ErAuSn (F-43m): theory against experiment

Volume: calculated: CHGNet 0.3.0 (machine-learned potential) 25.12 Å³/atom; GGA-PBE 25.94 Å³/atom | expt.: 24.02 Å³/atom (diffraction)
Lattice constant a: calculated: GGA-PBE 6.777 Å | expt.: 6.605 Å (powder X-ray diffraction)